Calculated properties

HSE06+D3(BJ) run on TiVSn2S8 in P2/m, +2% biaxial strain in the (001) plane, other dimensions held finished: total magnetic moment per atom = 0.1 Bohr magnetons per atom
PBEsol+SOC run on MnZn in #123, spins parallel finished: total magnetic moment per atom = 1.4 Bohr magnetons per atom
r2SCANh run on MnZnF4 in P21212 finished: total magnetic moment per atom = 0.8 Bohr magnetons per atom
WC run on YMnRh2 in #123 finished: total magnetic moment per atom = 1.1 Bohr magnetons per atom
HSE06 hybrid DFT run on Nb2Mn2FeAl in #63 finished: total magnetic moment per atom = 0.9 Bohr magnetons per atom
vdW-DF2 run on Hf2Mn6B in Fm-3m finished: total magnetic moment per atom = 1.2 Bohr magnetons per atom
vdW-DF-cx run on Ca3Mn2N4 in #12, spins ferromagnetic finished: total magnetic moment per atom = 0.1 Bohr magnetons per atom
HSE06 hybrid DFT run on PuGa3 in #221 finished: total magnetic moment per atom = 0.0 Bohr magnetons per atom
DFT (PBEsol) run on cubic Laves phase ZrFe2, -1.5% biaxial strain in the (001) plane finished: total magnetic moment per atom = 0.9 Bohr magnetons per atom; vs lab value: unstrained ZrFe2 (cubic Laves, Fd-3m): saturation moment per atom = 1.04 μB (polycrystal, 4.2 K, saturation magnetization)
rSCAN run on BaLa2FeO6 in #148, on the lattice of BaSc2FeO6 finished: total magnetic moment per atom = 0.2 Bohr magnetons per atom
HSEsol run on Co4PdCu in #174 finished: total magnetic moment per atom = 1.4 Bohr magnetons per atom
r2SCAN+rVV10 run on YNi3B2 in P6/mmm, on the lattice of YRh3B2 finished: total magnetic moment per atom = 0.0 Bohr magnetons per atom
r2SCAN meta-GGA run on Fe10CoPd in #12, -2% uniaxial strain along [010] finished: total magnetic moment per atom = 2.5 Bohr magnetons per atom
DFT (PBEsol) run on CeAu2Ga2 in I4/mmm finished: total magnetic moment per atom = 0.2 Bohr magnetons per atom
SCAN+rVV10 run on RbFeCl3 in #221, +0.75% uniaxial strain along [001] finished: total magnetic moment per atom = 0.0 Bohr magnetons per atom
r2SCAN meta-GGA run on Fe3Co2Pd in #164 finished: total magnetic moment per atom = 2.2 Bohr magnetons per atom
r2SCAN+rVV10 run on Cs2KMoBr6 in Fm-3m finished: total magnetic moment per atom = 0.3 Bohr magnetons per atom
HSE06 hybrid DFT run on RuCoCuAl in #99, +4.5% shear strain between [001] and [110] (remark: doubtful: the run may have ended in a false, metastable or unconverged electronic or spin state) finished: total magnetic moment per atom = 0.6 Bohr magnetons per atom
r2SCAN meta-GGA run on CoPt2Ni9 in #164 finished: total magnetic moment per atom = 0.8 Bohr magnetons per atom
DFT (PBEsol) run on Au2MnGeSe4 in #121 finished: total magnetic moment per atom = 0.6 Bohr magnetons per atom
DFT-LDA run on Co6PdRu in #25 finished: total magnetic moment per atom = 1.1 Bohr magnetons per atom
DFT (PBEsol) run on La2YMn4Sn4 in Immm, at 2 GPa (remark: not the ground state) finished: total magnetic moment per atom = 1.2 Bohr magnetons per atom
BEEF-vdW run on FeCo5Cd2 in #139 finished: total magnetic moment per atom = 1.3 Bohr magnetons per atom
vdW-DF run on CuAs2O6 in #2, -0.8% uniaxial strain along [010] finished: total magnetic moment per atom = 0.1 Bohr magnetons per atom
HSE06 hybrid DFT run on MnGeTe4 in #12 finished: total magnetic moment per atom = 0.4 Bohr magnetons per atom
HSE06 hybrid DFT run on BaLaFeO4 in #107 finished: total magnetic moment per atom = 0.7 Bohr magnetons per atom
mBEEF run on PuSb in Fm-3m finished: total magnetic moment per atom = 2.5 Bohr magnetons per atom; vs lab value: saturation moment per atom = 0.34 μB (single crystal, 5 K, SQUID magnetization)
DFT (PBEsol) run on MnGaGe in #129, +2.4% biaxial strain in the (001) plane finished: total magnetic moment per atom = 0.6 Bohr magnetons per atom; vs lab value: unstrained MnGaGe (P4/nmm): saturation moment per atom = 0.5533 μB (4.2 K, saturation magnetization)
WC run on MnFe8Ni3 in #47, on the lattice of MnFe8Pd3 finished: total magnetic moment per atom = 2.2 Bohr magnetons per atom
DFT (PBEsol) run on Gd2CoAl4Ge2 in #139 finished: total magnetic moment per atom = 1.6 Bohr magnetons per atom
r2SCAN meta-GGA run on RhNi6Au in P4/mmm finished: total magnetic moment per atom = 0.7 Bohr magnetons per atom
HISS run on CrMo2C2 in R-3m, on the lattice of VMo2C2 finished: total magnetic moment per atom = 0.4 Bohr magnetons per atom